GaAlAs2 (R-3m) by LDA => lowest zone-center optical phonon frequency (negative if imaginary) 93.98 1/cm
BaP<sub>2</sub>Ta<sub>2</sub> (I4/mmm) by AM05 => formation energy from the elements -0.82 eV atom⁻¹
ScTe<sub>2</sub>Tl (R3m) by BLYP => average volume per atom 35.1 Å3/atom
TaTi2Ru3 (P4/mmm) by SCAN => calculated band gap 0.00 eV
AuNaS<sub>2</sub> (P4/mbm) by HSEsol => calculated minimum direct band gap 1.874 eV
CdCu<sub>2</sub>GeSeTe<sub>3</sub> (Cm), +1.5% biaxial strain in the (001) plane, other dimensions held by r2SCAN => lowest zone-center optical phonon frequency (negative if imaginary) 47.02 1/cm
As<sub>2</sub>In<sub>4</sub>NP (I-4) by PET-OMat-S (machine-learned potential) => formation energy from the elements -0.10 eV atom⁻¹
Mg6PtAg (I4/mmm) by r2SCAN => formation energy from the elements -0.31 eV atom⁻¹
Mg<sub>6</sub>O<sub>3</sub>SSe<sub>2</sub> (P1), at 6 GPa by PBEsol => average volume per atom 14.7 Å3/atom
CsF<sub>6</sub>LaPb (P3) by r2SCAN => formation energy from the elements -3.49 eV atom⁻¹
BiPSc<sub>2</sub> (P6<sub>3</sub>/mmc), at 2 GPa by PBEsol => DOS within ~0.2 eV of E<sub>F</sub> 0.650 states/eV per atom
BaGaSn<sub>2</sub>Zn (I-4m2) by PBEsol => formation energy from the elements -0.41 eV atom⁻¹
ordered CdS<sub>0.25</sub>Se<sub>0.75</sub> (Pmn2<sub>1</sub>), at 6 GPa by PBEsol (remark: without LO-TO splitting) => highest optical phonon frequency at Γ 310 1/cm
O<sub>2</sub>Ti (Pna2<sub>1</sub>), on the lattice of GeO2 by HSE06 => lowest zone-center optical phonon frequency (negative if imaginary) 66.68 1/cm
InN<sub>2</sub>SZr<sub>4</sub> (P-6m2) by r2SCAN => DOS within ~0.2 eV of E<sub>F</sub> 0.379 states/eV per atom
KRb2Cu3As2 (R-3m) by PET-MAD-S 1.6 (machine-learned potential) => average volume per atom 26.8 Å3/atom
Mg4CdSe5 (R3m) by PBEsol => hole conductivity effective mass (directional harmonic mean) 0.444 m₀, Hill-averaged shear modulus G<sub>H</sub> 15.05 GPa, Hill-averaged Young's modulus 40.94 GPa, c<sub>11</sub> 74.11 GPa, c<sub>12</sub> 38.80 GPa
GaP (P63/mmc) by MS-B86bl => DOS within ~0.2 eV of E<sub>F</sub> 0.345 states/eV per atom, average Fermi velocity 7.619 10⁵ m/s, relative energy vs. the sphalerite-type polymorph 485.2 meV per atom
InS<sub>5</sub>ScTe (P1) by HSE06 => elastic Debye temperature θ<sub>D</sub> 187.2 K
CsH (R3m) by MS1 => calculated band gap 3.19 eV [measured: CsH (Fm-3m): band gap = 4.4 eV (at zero pressure)]
Cd<sub>3</sub>Mg<sub>3</sub>S<sub>2</sub>Se<sub>4</sub> (P3m1) by r2SCAN => formation energy from the elements -1.14 eV atom⁻¹
zinc-blende AlP, +1.2% uniaxial strain along [111] by r2SCAN+D3(BJ)-ATM => average volume per atom 20.5 Å3/atom
F<sub>6</sub>HgNi (R-3) by r2SCAN+rVV10 (remark: doubtful) => hole conductivity effective mass (directional harmonic mean) 3.410 m₀
GeMg<sub>2</sub>Se<sub>6</sub>Ti (R3) by PBEsol => lowest zone-center optical phonon frequency (negative if imaginary) 57.99 1/cm
LuNi<sub>2</sub>Sb<sub>2</sub>Y (P-4m2), 1 + 1 superlattice by HSE06 => calculated band gap 0.39 eV
Gd<sub>3</sub>SSc (Pm-3m) by r2SCAN => c<sub>44</sub> 25.22 GPa, largest atomic spin magnetic moment 7.302 μ_B, isotropic Poisson ratio (VRH) 0.246, longitudinal acoustic velocity (polycrystalline average) 4.099 km/s, shear sound speed (polycrystalline) 2.378 km/s, elastic Debye temperature θ<sub>D</sub> 251.4 K
CHf<sub>6</sub>NO (P312), -4.5% uniaxial strain along [1-100] by r2SCAN => DOS within ~0.2 eV of E<sub>F</sub> 0.620 states/eV per atom, E<sub>strain</sub> 28.28 meV per atom, σ<sub>uniaxial</sub> (tensile > 0) -12.68 GPa
AuFeNi (I4mm) by r2SCAN+SOC => DOS within ~0.2 eV of E<sub>F</sub> 0.812 states/eV per atom, largest atomic spin magnetic moment 3.130 μ_B, largest single-atom μ<sub>orb</sub> (magnitude) 0.057 μ_B
LiRuSbZr (F-43m) by DD-r2SCANH => calculated minimum direct band gap 2.384 eV
Be<sub>4</sub>HgS<sub>5</sub> (I-4m2) by PET-MAD-S 1.6+D3(BJ) (machine-learned potential) (remark: without LO-TO splitting) => highest optical phonon frequency at Γ 654 1/cm
wurtzite GaSb by HSE06 => calculated minimum direct band gap 0.776 eV [measured: GaSb (P63mc): band gap = 0.84 eV (nanostructure, monochromated valence EELS onset)]
Ga<sub>2</sub>Ge<sub>2</sub>Y (I4/mmm) by HSE06 => formation energy from the elements -0.25 eV atom⁻¹